scheelite-type BaMoO4 (I41/a): theory against experiment

### Thermal expansion at 300 K
| source | value | notes |
|---|---|---|
| expt. | 8.53 10⁻⁶/K | powder, 298 to 1273 K, high-temperature X-ray diffraction |
| fully quasi-harmonic phonons in HSE06 (with r²SCAN's k-mesh correction) | 15.4 10⁻⁶/K | calculated |
| PET-OMAD-S (machine-learned potential) | 14.07 10⁻⁶/K | calculated |
| PBEsol | 12.44 10⁻⁶/K | calculated |
| PBEsol, quasi-harmonic to first order | 12.4 10⁻⁶/K | calculated |
| first-order quasi-harmonic phonons in HSE06 (with r²SCAN's k-mesh correction) | 14.1 10⁻⁶/K | calculated |
| r²SCAN+U | 12.5 10⁻⁶/K | calculated |
| r²SCAN+U, quasi-harmonic to first order | 11.7 10⁻⁶/K | calculated |
| r2SCAN | 11.5 10⁻⁶/K | calculated |